Simulation summary

Formula, Symmetry, System, Theory, Remark, Result, observed
ilmenite-type magnesium metagermanate, -, "temperature: 300, grain: 20, mass of: Ge, mass: 24.3", "Boltzmann equation in r2SCAN, with Ge's mass set to 24.3", -, "average lattice thermal conductivity at 300 K (BTE, r2SCAN) with the atomic mass of one element changed 21.54 W/(m·K); lattice thermal conductivity along the most conductive direction at 300 K (BTE, r2SCAN, atomic mass of one element changed) 23.09 W/(m·K); κ_lat along the lowest-conductivity axis (T = 300 K, BTE, r²SCAN, mass of one atomic species changed) 18.44 W/(m·K); lattice thermal conductivity anisotropy κ_max/κ_min at 300 K with one element's mass changed (BTE, r2SCAN) 1.25; r2SCAN BTE isotope-pure κph at T = 300 K, averaged over directions, with one element assigned a different mass 22.02 W/(m·K); mean phonon Γ/ω at 300 K (r2SCAN BTE, atomic mass of one species altered) 0.99 %", -
rhombohedral La3Mg2As2S2, R-3m, -, r2SCAN+rVV10, -, total magnetic moment per atom 0.00 Bohr magnetons per atom, -
Si3C2S2, P-4m2, temperature: 300, HSE06+D3, -, "lattice thermal conductivity along the c axis at 300 K (BTE, HSE06) 6.39 W/(m·K)", -
Co2FeGa, Fm-3m, -, DFT-r2SCAN, -, mass per unit volume 8.86 g/cm3; signed distance to the hull of all other phases (positive above) -14 meV per atom; atomization energy per atom 4.49 eV atom⁻¹; N(EF) 0.34 per eV per atom, -
hexagonal WSi2, P6222, (11-21) surface, DFT-r2SCAN, -, γ_surf 2.05 J m-2, -
tetragonal Rb2Cu2TiTe4, P4_2/mcm, -, r2SCAN+rVV10, -, mass per unit volume 5.24 g/cm3; signed distance to the hull of all other phases (positive above) -50 meV per atom; atomization energy per atom 3.59 eV atom⁻¹, -
Ca2Zr2N3, R-3m, -, optB86b-vdW, -, mass per unit volume 4.66 g/cm3; signed distance to the hull of all other phases (positive above) 31 meV per atom; N(EF) 0.31 per eV per atom, -
Ag2AsS3, Cm, -, "at 0 K, r2SCAN", -, maximum rij^S 7.04 pm/V; largest product of refractive index cubed and clamped Pockels coefficient 152.9 pm/V; clamped (n³r/ε)_max with ε along the field 11.47 pm/V, -
orthorhombic Ru2InP, Pmmn, -, DFT-r2SCAN, -, B0 170 GPa, -
NaCl-type cadmium sulfide, -, -, DFT-r2SCAN, -, V/N 20.3 Å³ per atom, CdS (F-43m): volume = 24.81 Å³/atom (diffraction)
monoclinic trititanium pentoxide, Cc, -, r2SCAN+U, without LO-TO splitting, maximum zone-center phonon frequency (no LO-TO splitting) 715 cm-1, -
hexagonal Nb2IrAl3, P6_3/mmc, (11-20)-oriented surface, DFT-PBEsol, -, electron work function 4.00 eV, -
monoclinic Rb2PbGe, C2, -, r2SCAN+rVV10, -, total magnetic moment per atom 0.00 Bohr magnetons per atom, -
NiBeP, F-43m, "(311) surface, no spin", DFT-r2SCAN, -, γ_surf 1.53 J m-2, -
orthorhombic LiScSi, Pnma, -, DFT-r2SCAN, -, V/N 16.9 Å³ per atom, -
tetragonal La3NiSe4, I-42d, -, DFT-r2SCAN, -, total magnetic moment per atom 0.00 Bohr magnetons per atom, -
tetragonal Pd5Cd2In2, I4/mmm, -, DFT-r2SCAN, -, ΔHf -0.51 eV atom⁻¹, -
tetragonal Ni6CrO8, P-4m2, -, r2SCAN+U+rVV10, -, ΔHf -1.28 eV atom⁻¹, -
cubic LiGa2Al3O8, P4_332, -, DFT-r2SCAN, -, ΔHf -2.83 eV atom⁻¹, -
monoclinic Ge4Si5O18, C2, -, DD-r2SCANH with spin-orbit coupling, -, calculated energy band gap 8.36 eV, -
orthorhombic Sn(PO4)F, Pnma, -, DFT-HSE06, -, calculated energy band gap 5.03 eV, -
tetragonal FeAl2Si, P4_2/mnm, "double counting: fixed, bands: r2scan, kelvin: 600, wavelength: 5000", r2SCAN+DMFT at 600 K with a fixed double counting, -, "PM-phase bandgap Eg in the DMFT calculation of optical spectra 0.0 eV; DMFT reflectance at 5000 nm 86 %; optical absorption coefficient α at λ = 5000 nm (DMFT) 27.6 per μm; DMFT optical spectral weight below 0.5 eV relative to band theory 96 %; share of incident solar energy absorbed by a flat surface in DMFT 51 %; light transmittance τv (metal film, thickness 10 nm, DMFT) 24 %", -
triclinic Ca4CoHf5Ti5TaO28, P1, -, DFT-HSE06, -, calculated energy band gap 4.22 eV, -
cubic BaLaAlSiO6, F-43m, -, DFT-r2SCAN, -, ΔHf -3.23 eV atom⁻¹, -